Simulation summary

Crystal	Symmetry	Case	Functional	Result	experimental value
LiSr4B3N6	Im-3m	-	r2SCAN	rigidity modulus 43 GPa; modulus of elasticity 109 GPa	-
Ca$_{2}$NH	R$\bar{3}$m	-	HSE06	theoretical direct gap E$_{g}$^dir 2.94 eV	-
MnPd$_{3}$O$_{8}$	P2/m	temperature: 1200	PET-OMat corrected by r2SCAN, by classical dynamics at 300 K	linear expansion coefficient α at room temperature from MD with a DFT-corrected force field 10.0 10⁻⁶/K	-
Na$_{2}$Sc$_{2}$Sb$_{2}$O	I4/mmm	-	r2SCAN	compression modulus 49 GPa	-
SrCd$_{2}$P$_{2}$	P$\bar{3}$m1	-	HSE06	theoretical direct gap E$_{g}$^dir 1.48 eV	band gap 1.29 eV (a direct gap, at 298 K, by photoluminescence, on a powder)
ZnBeTe$_{2}$	P$\bar{4}$m2	-	r2SCAN+rVV10	mass density 5.41 g/cc; formation energy ΔE$_{cp}$ relative to the most competing phases 18 meV/atom; cohesive energy of the solid 3.11 eV per atom	-
Ga$_{2}$SiO$_{5}$	Pnnm	-	HSE06	theoretical bandgap energy 5.40 eV	-
Th2TcAl3	P63/mmc	(11-22) surface	r2SCAN	workfunction 3.56 eV	-
Sr$_{2}$Ru$_{2}$O$_{7}$	Fd$\bar{3}$m	-	r2SCAN	rigidity modulus 87 GPa; modulus of elasticity 222 GPa	-
GdFeAl$_{4}$	Pmma	-	r2SCAN	volume per atom 17.3 Å³/atom	-
chalcopyrite LiInSe$_{2}$	I$\bar{4}$2d	-	r2SCAN	mass density 4.41 g/cc; formation energy ΔE$_{cp}$ relative to the most competing phases -72 meV/atom; cohesive energy of the solid 3.31 eV per atom	LiInSe2 (orthorhombic, Pna21): density 4.47 g/cm³
Mn2Sn3O8	P63mc	-	r2SCAN+U	mass density 5.92 g/cc; formation energy ΔE$_{cp}$ relative to the most competing phases 52 meV/atom	-
MnP$_{4}$O$_{12}$	Pbcn	-	r2SCAN+U	mass density 2.72 g/cc; formation energy ΔE$_{cp}$ relative to the most competing phases 32 meV/atom	-
ordered GeTe$_{0.75}$Se$_{0.25}$	P2/c	-	r2SCAN+rVV10	volume per atom 25.9 Å³/atom	-
wurtzite CuI	P63mc	-	r2SCAN	formation enthalpy -0.19 eV per atom	CuI (marshite, F-43m): formation enthalpy -67.8 kJ/mol, or -0.351 eV/atom (298 K)
Ga$_{2}$Te$_{3}$	Cc	-	the RPA on the bulk modulus (on r2SCAN's orbitals)	bulk modulus in the random-phase approximation 31.7 GPa	-
Sc$_{2}$WO$_{6}$(110) surface	P4$_{2}$/mnm	-	r2SCAN	specific surface energy 0.94 J m-2	-
Fe$_{7}$Ni$_{5}$	P4/mmm	u: 6.6, double counting: fixed, bands: pbesol, kelvin: 600	PBEsol+DMFT at 600 K with U = 6.6 eV and a fixed double counting	proportion of states on the magnetic ions at the poorer edge of the DMFT band gap, defined as 0 if the gap is absent or set by a broad band 0.00 %	-
GaOF	Pnma	-	r2SCAN	mass density 5.11 g/cc; formation energy ΔE$_{cp}$ relative to the most competing phases 22 meV/atom; cohesive energy of the solid 4.61 eV per atom	-
Ga2Si2O7	P21/c	-	HSE06	theoretical bandgap energy 5.80 eV	-
Ca3UAs4	I4/mmm	-	r2SCAN+rVV10	rigidity modulus 35 GPa; modulus of elasticity 89 GPa	-
SrV$_{3}$O$_{7}$	Pmmn	-	HSE06	site magnetic moment (max.) 0.69 Bohr magnetons; magnetization 0.00 T; min(E$_{non}$-FM) − E$_{FM}$ -7 meV per magnetic atom	-
YSc3O	P21/c	-	r2SCAN	rigidity modulus 43.3 GPa; modulus of elasticity 107 GPa	-
As$_{16}$S$_{17}$	P1	-	r2SCAN	volume per atom 28.6 Å³/atom	-
Cu$_{3}$ScSe$_{3}$	R$\bar{3}$	-	r2SCAN	rigidity modulus 33 GPa; modulus of elasticity 86 GPa	-
LiC$_{3}$H$_{2}$N$_{7}$·H$_{2}$O	P$\bar{1}$	-	r2SCAN+rVV10	mass density 1.74 g/cc; formation energy ΔE$_{cp}$ relative to the most competing phases 234 meV/atom; cohesive energy of the solid 4.62 eV per atom	-
AgHg$_{2}$AlS$_{4}$(001) surface	I$\bar{4}$2m	-	r2SCAN	specific surface energy 0.19 J m-2	-
monoclinic BaBiO$_{3}$	C2/m	-	GW (G₀W₀@r2SCAN)	theoretical bandgap energy 0.80 eV	-
Ge$_{3}$TeSe$_{2}$	P3m1	-	r2SCAN+rVV10	rigidity modulus 27 GPa; modulus of elasticity 67 GPa	-
Ta2N	P-31m	-	r2SCAN	r2SCAN full-QHA average linear CTE at room temperature 5.1 10⁻⁶/K; degree of cancellation of the positive thermal expansivity contribution by negative-γ phonon modes at room temperature (r2SCAN meta-GGA) 0.00 %	Ta2N (phase not stated): linear thermal expansion coefficient 5.2 10⁻⁶/K (300 to 1273 K)
ZrVF$_{6}$	Fm$\bar{3}$m	-	r2SCAN+U	magnetic moment 0.00 μB per atom	-
Lu4CoGe8	Pmm2	-	r2SCAN	formation enthalpy -0.57 eV per atom	-